{"formula": "orthorhombic TaRhGe", "sg": "Pnma", "xc": "r²SCAN+rVV10", "bulk modulus B [GPa]": 243}
{"formula": "rhombohedral Zn₃InAlO₆", "sg": "R3m", "xc": "r²SCAN", "bulk modulus B [GPa]": 171}
{"formula": "rhombohedral HgInPSe", "sg": "R3m", "xc": "r²SCAN+rVV10", "bulk modulus B [GPa]": 62}
{"formula": "clinopyroxene CaMnSi₂O₆", "experiment": "bulk modulus = 97.3 GPa (single crystal, high-pressure single-crystal X-ray diffraction)", "xc": "r²SCAN+U", "bulk modulus B [GPa]": 107}
{"formula": "tetragonal Cu₃AlS₄", "sg": "I-42m", "xc": "r²SCAN", "bulk modulus B [GPa]": 89}
{"formula": "CdAs2", "sg": "P-3m1", "xc": "r²SCAN+D4", "bulk modulus B [GPa]": 56}
{"formula": "C1b MnNiSb", "xc": "r²SCAN", "bulk modulus B [GPa]": 111}
{"formula": "orthorhombic YPtSn", "sg": "Pnma", "xc": "r²SCAN", "bulk modulus B [GPa]": 119}
{"formula": "monoclinic Hf₆C₅N", "sg": "C2/m", "xc": "r²SCAN", "bulk modulus B [GPa]": 253}
{"formula": "CCl2F2", "sg": "Fdd2", "xc": "r²SCAN+D4", "bulk modulus B [GPa]": 7}
{"formula": "orthorhombic Cu₆AlGe", "sg": "Pmm2", "xc": "r²SCAN", "bulk modulus B [GPa]": 148}
{"formula": "MnFe2Ga3", "sg": "C2/m", "xc": "r²SCAN", "bulk modulus B [GPa]": 128}
{"formula": "triclinic CaLaFeWO₆", "sg": "P1", "xc": "r²SCAN+U", "bulk modulus B [GPa]": 152}
{"formula": "Sr6BiO8", "sg": "Fm-3m", "xc": "r²SCAN", "bulk modulus B [GPa]": 86}
{"formula": "orthorhombic CaIrIn₄", "sg": "Pmma", "xc": "r²SCAN", "bulk modulus B [GPa]": 73}
{"formula": "Heusler LiAg₂Sn", "sg": "Fm-3m", "xc": "GGA-PBEsol", "bulk modulus B [GPa]": 75}
{"formula": "AuGa2", "sg": "Fm-3m", "xc": "r²SCAN", "bulk modulus B [GPa]": 88}
{"formula": "tetragonal Ag₂HgI₄", "sg": "P-42m", "xc": "r²SCAN+rVV10", "bulk modulus B [GPa]": 20}
{"formula": "rhombohedral P₂Te₃", "sg": "R-3m", "xc": "r²SCAN+D4", "bulk modulus B [GPa]": 35}
{"formula": "orthorhombic Pd₄InGe", "sg": "Pnma", "xc": "r²SCAN", "bulk modulus B [GPa]": 128}
{"formula": "rhombohedral Sr₄CaO₅", "sg": "R-3m", "xc": "r²SCAN", "bulk modulus B [GPa]": 97}
{"formula": "monoclinic NiP₂O₆", "sg": "C2/c", "xc": "r²SCAN+U", "bulk modulus B [GPa]": 77}
{"formula": "orthorhombic Ag₂TeS", "sg": "Cmc2₁", "xc": "r²SCAN+rVV10", "bulk modulus B [GPa]": 50}
{"formula": "cubic OsGe", "sg": "P2₁3", "xc": "r²SCAN", "bulk modulus B [GPa]": 196}
{"formula": "In3CrO6", "sg": "R-3", "xc": "r²SCAN", "bulk modulus B [GPa]": 179}
{"formula": "rhombohedral K₄BeAs₂", "sg": "R-3m", "xc": "r²SCAN", "bulk modulus B [GPa]": 17}
{"formula": "cubic Mn₆Ni₁₆As₇", "sg": "Fm-3m", "xc": "r²SCAN", "bulk modulus B [GPa]": 172}
{"formula": "tetragonal LiCa₂CuN₂", "sg": "P4₂/mnm", "xc": "r²SCAN", "bulk modulus B [GPa]": 82}
{"formula": "tetragonal ZrNbSi", "sg": "I4/mmm", "xc": "GGA-PBEsol", "bulk modulus B [GPa]": 162}
{"formula": "triclinic Pd₁₃Ge₂", "sg": "P-1", "xc": "r²SCAN+rVV10", "bulk modulus B [GPa]": 179}
{"formula": "tetragonal AgCuCdSnS₄", "sg": "I-4", "xc": "r²SCAN", "bulk modulus B [GPa]": 65}
{"formula": "hexagonal Li₃Zn₂Sn₄", "sg": "P6₃/mmc", "xc": "r²SCAN", "bulk modulus B [GPa]": 46}